Calculated properties

When Cd2SeTe [P3m1] is calculated with LDA, the volume per atom is 30.2 Å^3/atom.
We ran AM05 on L10 NiPt and found that its volume per atom is 12.7 Å^3/atom.
We ran PET-MAD-S 1.6 (machine-learned potential) on Nb8Ni2SnSi [P422] (ε_biax = +2.25% in the (110) plane) and found that its volume per atom is 17.3 Å^3/atom.
We ran PET-MAD-S 1.6 (machine-learned potential) on zinc-blende CdSe [F-43m] and found that its volume per atom is 28.9 Å^3/atom. In experiments on CdSe (P63mc), the volume is 28.05 Å³/atom (diffraction).